{"formula": "K2MoRe2As3", "sg": "Amm2", "xc": "DFT (PBE)", "volume [Å3/atom]": 24.9}
{"formula": "KCr3S5", "sg": "C2/m, #12", "xc": "r2SCAN meta-GGA", "volume [Å3/atom]": 19.5}
{"formula": "Mn2O(AsO4)", "sg": "C2/c, #15", "xc": "r2SCAN meta-GGA", "volume [Å3/atom]": 12.3}
{"formula": "CsMnFeS3", "sg": "C2221", "xc": "r2SCAN meta-GGA", "volume [Å3/atom]": 26.9}
{"formula": "caesium hexafluorobismuthate", "sg": "Fm-3m, #225", "xc": "DFT (PBE)", "volume [Å3/atom]": 32.1, "measured": "CsBiF6 (R-3): volume = 18.78 Å³/atom (diffraction)"}
{"formula": "KLi3S2", "sg": "Pmn2_1, #31", "xc": "r2SCAN+rVV10", "volume [Å3/atom]": 17.7}
{"formula": "Cs2TeI4", "sg": "P4/mmm, #123", "xc": "r2SCAN+rVV10", "volume [Å3/atom]": 51.0}
{"formula": "RbMg6Se6Br", "sg": "Imm2, #44", "xc": "r2SCANh", "volume [Å3/atom]": 27.9}